We ran MACE-MPA-0 (machine-learned potential) on Al3 In1 P4 [Amm2] (-1% biaxial strain in the (100) plane) and found that its volume per atom is 22 Å³ per atom.
We ran DFT (PBEsol) on Cd1 Pb2 Sn1 Te4 [Cccm] (remark: doubtful: it relaxed to a cell whose proportions differ from the given one's by over 8%) and found that its density of electronic states g(E) within roughly 0.4 eV on either side of the Fermi level is 0.133 states/eV per atom and its energy relative to the I4/mmm ordering is -11.57 meV/atom.
We ran DFT (r2SCAN) on C9 Si2 Sn1 [P-4m2] and found that its formation enthalpy is 0.7 eV per atom.
We ran SCAN+rVV10 on CsMgIrCl6 [P312] (remark: doubtful) and found that its electron effective mass m* is 5.06 m0.
We ran DFT (PBEsol) on Ga1 Hf4 N2 Zn1 [P-6m2] and found that its volume per atom is 15 Å³ per atom.
When Ge1 Rh2 Si1 Sr2 [P4mm] (-1% biaxial strain in the (001) plane) is calculated with DFT-LDA (remark: doubtful: it relaxed to a cell whose proportions differ from the given one's by over 8%), the volume per atom is 22 Å³ per atom.
We ran DFT (PBEsol) on Al1 As4 B3 [Amm2] and found that its K0 is 111 GPa.
We ran MACE-MPA-0 (machine-learned potential) on Pb3 S1 Se4 Sn2 [R3m] (-3% biaxial strain in the (0001) plane) and found that its strain energy Es is 9.089 meV/atom and its mean biaxial stress (tension positive) is -1.699 GPa.
We ran PET-OMat-S+D3(BJ) (machine-learned potential) on Al2 As2 Ga1 P1 [Imm2] (-2% biaxial strain in the (100) plane) and found that its strain energy Es is 8.408 meV/atom and its mean biaxial stress (tension positive) is -3.124 GPa.
When Cu3 Ni2 Pt1 [Amm2] is calculated with PET-OMat-S (machine-learned potential) (remark: without LO-TO splitting), the highest phonon wavenumber at q = 0 (without LO–TO splitting) is 253 cm⁻¹.
When Cs2Te3 [Cmc21] (-1% uniaxial strain along [100]) is calculated with DFT (PBEsol), the calculated smallest direct gap is 0.499 eV.
We ran revPBE0 on Au1 Ba1 Sc1 Te3 [Cmcm] (-2.4% biaxial strain in the (001) plane, other dimensions held) and found that its calculated E_gap is 1.5 eV.
When fcc Pt is calculated with hybrid DFT (HSE06) (remark: doubtful: the run may have ended in a false, metastable or unconverged electronic or spin state), the density of electronic states g(E) within roughly 0.2 eV on either side of the Fermi level is 1.393 states/eV per atom and the ⟨vF⟩ is 6.622 10⁵ m/s.
When Cd2 Hg2 Te5 Zn1 [I-4m2] is calculated with BLYP (remark: doubtful: it includes the strain energy of another functional's geometry), the formation enthalpy is -0.3 eV per atom.
When Se2 Ti1 [P63mc] (-1% biaxial strain in the (0001) plane) is calculated with r2SCAN+D3(BJ), the out-of-plane strain normal to (0001) is 0.531 %.
We ran hybrid DFT (HSE06) on TiO [P-62m] and found that its volume per atom is 10 Å³ per atom. As measured, TiO (Fm-3m) has a volume of 9.89 Å³/atom (diffraction).
We ran DFT (r2SCAN) on CoAg2CuIn2 [P3m1] and found that its density of electronic states g(E) within roughly 0.2 eV on either side of the Fermi level is 0.285 states/eV per atom, its spin polarisation in the vicinity of the Fermi level is -19.77 % and its largest local spin magnetic moment μ_spin is 1.859 μB.
When Ag1 Sb1 Sr2 [Fm-3m] is calculated with DFT (r2SCAN), the K0 is 37 GPa.
We ran r2SCAN+D3(BJ) on S1 Se3 Te2 Zr3 [P3m1] (-1.2% biaxial strain in the (0001) plane) and found that its out-of-plane strain normal to (0001) is 0.553 %.
When Fe2ZrGe2 [I4/mmm] is calculated with DFT (r2SCAN) (remark: doubtful: it includes the strain energy of another functional's geometry), the formation enthalpy is -0.3 eV per atom.
We ran r2SCAN+rVV10 on ZrCr2Se8 [P-3m1] (on the lattice of ZrMo2Se8) and found that its density of electronic states g(E) within roughly 0.4 eV on either side of the Fermi level is 0.660 states/eV per atom.
We ran MS-B86bl on F8 I1 O2 Sb1 [P21/c] (at 4 GPa) and found that its calculated smallest direct gap is 3.099 eV.
When Ba1 I2 Mg1 S2 Sr1 [Cmmm] is calculated with hybrid DFT (HSE06), the formation enthalpy is -1.9 eV per atom.
When Na1 P2 Pb2 Rb1 [P3m1] is calculated with PET-OMat-S (machine-learned potential), the stiffness matrix element C44 is 8.77 GPa, the ν_VRH is 0.270, the polycrystalline longitudinal elastic wave velocity vl is 2.632 km s⁻¹, the isotropic aggregate VS is 1.478 km s⁻¹ and the Debye temperature (elastic) is 155.5 K.